Computed values

ZrTiPbO2 (Cmcm) was studied in DFT-HSE06 (remark: doubtful: the cell isn't fully relaxed), where its total magnetic moment per atom equals 0.24 μ_B/atom.

Cu2ZnBr4 (P-42m) (at 1.5 GPa) was studied in TASK, where its theoretical E_gap equals 2.37 eV.

Sc2TeSe3 (P1) ((010) plane strained biaxially by -1.5%) was studied in DFT-PBEsol, where its strain energy per atom equals 2.415 meV/atom and its average in-plane stress (tensile positive) equals -1.037 GPa.

Zr2SiGeO8 (I-4m2) was studied in rigid-ion Morse (force field), where its volume per atom equals 11.4 Å^3/atom.

Within MACE-MPA-0 (machine-learned potential), CdCo2P2 (I4/mmm) is found to have a frequency of the lowest Γ-point optical mode (negative values denote imaginary frequencies) of 111.9 1/cm.

LuGaSe2 (R-3m) was studied in PET-OMat-S (machine-learned potential), where its bulk modulus equals 40 GPa.

CaYCuSi (F-43m) was studied in PBEsol+SOC, where its density of states within about 0.2 eV of the Fermi energy equals 0.423 states/eV per atom and its mean Fermi speed equals 4.248 10⁵ m/s.

Within PET-OMAD-S (machine-learned potential), Hf2AuB2 (Cmmm) is found to have a frequency of the lowest Γ-point optical mode (negative values denote imaginary frequencies) of 82.41 1/cm.

Experiment gives BeO (hexagonal, P63mc) a refractive index of 1.719 (293 K). Within SOGGA11-X, beta-BeO is found to have a strong-absorption edge at α = 10 × 10⁴ cm⁻¹ of 11.91 eV, a 589 nm reflectivity of 4.838 %, a RI at 589 nm of 1.564, an extinction coefficient at 589 nm of 0.000, a RI at 193 nm of 1.623 and an extinction coefficient at 193 nm of 0.000.

Within rev-vdW-DF2, In2AsN (P4/mmm) is found to have a volume per atom of 18.6 Å^3/atom.

In experiments on unstrained TiO2 (P42/mnm), the volume is 10.41 Å³/atom (diffraction). TiO2(B) (C2/m) (+0.5% uniaxial strain along [001]) was studied in DFT-PBEsol, where its volume per atom equals 11.8 Å^3/atom.

Within DFT-HSE06, BaSrTlTaO6 (F-43m) (remark: doubtful: the cell and its end members may not have kept one structure) is found to have an excess enthalpy over a mechanical mixture of Fm-3m Sr2TlTaO6 and Fm-3m Ba2TlTaO6 of 2.710 meV/atom.

NiAg8 (I4/mmm) was studied in WC, where its density of states within about 0.2 eV of the Fermi energy equals 0.338 states/eV per atom.

MoNi2Zn (P4/mmm) was studied in DFT-r2SCAN, where its density of states within about 0.2 eV of the Fermi energy equals 0.698 states/eV per atom and its mean Fermi speed equals 3.646 10⁵ m/s.

Ba2HgO2Br2 (C2/m) (+1.2% uniaxial strain along [001]) was studied in DSH, where its theoretical direct band gap equals 6.448 eV.

Within DFT (LDA), Cd2SeTe (I-42d) is found to have a volume per atom of 30.4 Å^3/atom.

Ga2Al2BN5 (Imm2) was studied in MACE-MPA-0 (machine-learned potential), where its volume per atom equals 10.0 Å^3/atom.

MoCoP (P-62m) was studied in DFT-PBEsol, where its volume per atom equals 11.8 Å^3/atom.

Within DFT-r2SCAN, A15 Mo3Sn ((110) plane strained biaxially by -0.8%) is found to have a density of states within about 0.2 eV of the Fermi energy of 0.560 states/eV per atom, a strain energy per atom of 2.678 meV/atom and an average in-plane stress (tensile positive) of -3.281 GPa.

SbGaS3 (R3c) was studied in PET-OMat-S (machine-learned potential), where its volume per atom equals 22.9 Å^3/atom.

Within DFT-HSE06, Hf2SnSb3 (P-4m2) (+2.25% equibiaxial strain in (100), other strain components zero) is found to have a theoretical E_gap of 0.00 eV.

Within DFT-r2SCAN, Cd4SnSe3Te2 (R3m) (on the lattice of Pb4SnSe3Te2) (remark: doubtful: a control may not isolate what it is meant to, or may not be quite as described; without LO-TO splitting) is found to have an ω_max(Γ) of 152 1/cm.

Within MACE-MPA-0 (machine-learned potential), beta-MoB ((001) plane strained biaxially by +1.6%) is found to have a strain energy per atom of 10.98 meV/atom and an average in-plane stress (tensile positive) of 10.22 GPa.

RuCoAl (Cmcm) ((001) plane strained biaxially by -1.6%) was studied in DFT-r2SCAN (remark: without LO-TO splitting), where its ω_max(Γ) equals 415 1/cm.

Cs2GeCl5Br (I4mm) was studied in PBEsol+D3, where its θD^el equals 171.4 K.

Within DD-RSH-CAM, Mg3Zn2Se2Te3 (R3m) is found to have a theoretical E_gap of 2.41 eV.

Ag3PSe4 (P-43m) was studied in TPSS, where its volume per atom equals 25.8 Å^3/atom.

V2Os (P-3m1) was studied in DFT-r2SCAN, where its theoretical E_gap equals 0.00 eV.

Within rev-vdW-DF2, Al2BiSe (R-3m) is found to have an elastic stiffness coefficient c33 of 81.30 GPa, an elastic stiffness coefficient c44 of 31.28 GPa, a Poisson's ratio (Voigt–Reuss–Hill average) of 0.303, a longitudinal acoustic velocity (polycrystalline average) of 3.819 km s⁻¹, an aggregate shear-wave velocity VS of 2.029 km s⁻¹ and a θD^el of 234.4 K.

Experimentally, TaIr3 (Pm-3m) at ambient pressure has a volume of 14.70 Å³/atom (diffraction). Within HISS, L12 TaIr3 (Pm-3m) (P = 4 GPa) is found to have a volume per atom of 14.4 Å^3/atom.

TaVIr2 (I-4m2) (on the lattice of TaCoIr2) was studied in WC, where its density of states within about 0.2 eV of the Fermi energy equals 0.878 states/eV per atom and its mean Fermi speed equals 3.502 10⁵ m/s.

Ti2CuAg3 (P-6m2) was studied in HISS, where its theoretical E_gap equals 0.00 eV.